{"formula": "magnesite (CMgO3)", "case": "-3% [1-100] uniaxial strain", "xc": "PBEsol", "remark": "without LO-TO splitting", "highest phonon wavenumber at q = 0 (without LO–TO splitting) [1/cm]": 1462, "measured": "unstrained CMgO3 (R-3c): highest zone-centre phonon = 1446 cm⁻¹ (single crystal, Raman)"}
{"formula": "CdMg2O3", "sg": "Immm, no. 71", "xc": "r2SCAN", "atomic volume [A^3/atom]": 12.2}
{"formula": "K2O4W", "sg": "Fd-3m, no. 227", "xc": "PET-MAD-S 1.6 (machine-learned potential)", "K0 [GPa]": 44}
{"formula": "Ag2O3", "sg": "Fdd2, no. 43", "case": "uniaxial [001] strain of +3%, laterally clamped", "xc": "PBEsol", "remark": "without LO-TO splitting", "highest phonon wavenumber at q = 0 (without LO–TO splitting) [1/cm]": 566}
{"formula": "GeRhRuTi", "sg": "F-43m, no. 216", "case": "at the lattice parameters of MnRuRhGe", "xc": "HSE06", "calculated band gap [eV]": 0.00}
{"formula": "RuS2", "sg": "P42/mnm, no. 136", "xc": "HSE12s", "atomic volume [A^3/atom]": 16.8, "measured": "RuS2 (Pa-3): volume = 14.72 Å³/atom (diffraction)"}
{"formula": "RuSbV", "sg": "F-43m, no. 216", "case": "at the lattice parameters of VFeSb", "xc": "PET-OMat-S (machine-learned potential)", "polycrystalline longitudinal sound velocity [km/s]": 5.992, "polycrystalline transverse sound velocity [km/s]": 2.240, "Debye temperature ΘD from the average sound velocity [K]": 299.5}
{"formula": "ordered W0.5Mo0.5Pt2", "sg": "P4/mmm, no. 123", "case": "+1.6% [001] uniaxial strain", "xc": "SevenNet-l3i5 (machine-learned potential)", "remark": "without LO-TO splitting", "highest phonon wavenumber at q = 0 (without LO–TO splitting) [1/cm]": 209}
{"formula": "ordered Sc0.5In0.25Ga0.25N", "sg": "P3m1, no. 156", "case": "+0.8% [0001] uniaxial strain", "xc": "HSE06", "calculated band gap [eV]": 2.44}
{"formula": "CuNiSr2", "sg": "R3m, no. 160", "xc": "HSE06", "atomic volume [A^3/atom]": 30.6}
{"formula": "CGe3NbSi3", "sg": "R3m, no. 160", "xc": "PET-OMat-S (machine-learned potential)", "atomic volume [A^3/atom]": 19.5}
{"formula": "TaMo3Au2", "sg": "Amm2", "xc": "EAM (force field)", "remark": "doubtful: it relaxed to a cell whose proportions differ from the given one's by over 8%", "Voigt–Reuss–Hill shear modulus [GPa]": 55.08, "polycrystalline Young's modulus (Hill) [GPa]": 150.3, "maximum zone-centre vibrational frequency of the computational cell [1/cm]": 225.7, "Voigt-Reuss-Hill Poisson ratio ν_VRH": 0.365, "polycrystalline longitudinal sound velocity [km/s]": 4.261, "polycrystalline transverse sound velocity [km/s]": 1.967}